{"formula": "Cr2NbO6", "sg": "P42/mnm", "xc": "r2SCAN", "site magnetic moment (max.) [Bohr magnetons]": 2.09, "magnetization [T]": 0.63, "absolute spin polarisation at the Fermi level [%]": 100, "ferromagnetic stabilization energy relative to the lowest competing magnetic order [meV per magnetic atom]": 32}
{"formula": "BaO₅PdTb₂ (111) surface", "sg": "P4/mbm", "xc": "r2SCAN", "remark": "may be polar", "surface energy [J/m^2]": 1.56}
{"formula": "cadmium diphosphide", "sg": "Pna2₁", "xc": "HSE06+D3", "theoretical band-gap energy [eV]": 2.12, "measured": "CdP2 (P43212): band gap 2.06 eV (single crystal, 300 K)"}
{"formula": "BaSm2Te4", "sg": "Pnma", "xc": "the study of doping limits (r2SCAN, against HSE06's band edges)", "n-type Fermi-level pinning position below the conduction band edge [eV]": -0.62, "Fermi-level limit for hole doping, measured upward from the top of the valence band [eV]": -0.42}